Calculated properties

WC predicts that TiAu2Al intermetallic (#225) (on the lattice of ScAu2Al) (remark: doubtful) has a mean Fermi velocity ⟨v_F⟩ of 4.017 10⁵ m/s. GGA-PBEsol predicts that YPd2Sn (Fm-3m) has a volume per atom of 19 Å³/atom. In experiments on it, the volume is 18.81 Å³/atom (diffraction). r²SCAN predicts that PdSiGe (#119) has a bulk modulus B_0 of 109 GPa. SevenNet-0 (machine-learned potential) gives cubic lanthanum dihydride a volume per atom of 15 Å³/atom. Experiment gives it a volume of 15.09 Å³/atom (diffraction). GGA-PBEsol gives HAlO2 (#31) (-1.5% biaxial strain in the (001) plane) an electron band mass of 0.40 mₑ. GGA-PBEsol predicts that rhombohedral Al4C3 (R-3m) has a static relative permittivity of 17. r²SCAN predicts that fluorite-type SrCl2 (Fm-3m) (-3% uniaxial strain along [111]) has a volume per atom of 28 Å³/atom. Experimentally, unstrained SrCl2 (Fm-3m) has a volume of 28.23 Å³/atom (diffraction). GGA-PBEsol predicts that MgMoN2 (magnesium molybdenum nitride) (#194) (-2% biaxial strain in the (0001) plane) has a volume per atom of 9 Å³/atom. In experiments on unstrained MgMoN2 (P63/mmc), the volume is 9.68 Å³/atom (298 K, diffraction). EAM (force field) gives CuAl5 (P2/m) (remark: without LO-TO splitting) a highest phonon wavenumber at q = 0 (without LO–TO splitting) of 307 cm⁻¹. LDA predicts that Hf2TaC3 (hafnium tantalum carbide) (#164) has a near-Fermi-level density of states (DOS, window half-width ≈ 0.2 eV) of 0.231 states/eV per atom, a G_H of 221.2 GPa, a Young's modulus (Voigt–Reuss–Hill average) of 531.7 GPa, an elastic tensor component C11 of 581.5 GPa, an elastic tensor component C12 of 142.6 GPa and an elastic tensor component C13 of 167.3 GPa. GFN1-xTB (tight binding) gives zinc-blende aluminum phosphide (#216) (-2% biaxial strain in the (001) plane) a volume per atom of 21 Å³/atom. GGA-PBEsol predicts that AgNCO (#160) (on the lattice of NaNCO) has an electron band mass of 0.69 mₑ. GGA-PBEsol predicts that antiperovskite Sr3NSb (Pm-3m) (on the lattice of Sr3NBi) has an average nearest-neighbor distance ⟨d_NN⟩ of 2.804 Å and an average Sb-site bond length (12 nearest neighbors) of 3.663 Å. LDA gives ordered Zr0.5Hf0.5C (#187) (on the lattice of ZrWC2) a near-Fermi-level density of states (DOS, window half-width ≈ 0.2 eV) of 0.169 states/eV per atom and a mean Fermi velocity ⟨v_F⟩ of 5.034 10⁵ m/s. PET-OMat-S (machine-learned potential) predicts that rock-salt zirconium nitride (#225) (-0.75% biaxial strain in the (001) plane) has a volume per atom of 12 Å³/atom. Experimentally, unstrained ZrN (Fm-3m) has a volume of 11.99 Å³/atom (diffraction). GGA-PBEsol gives RuIr intermetallic (#164) a volume per atom of 14 Å³/atom.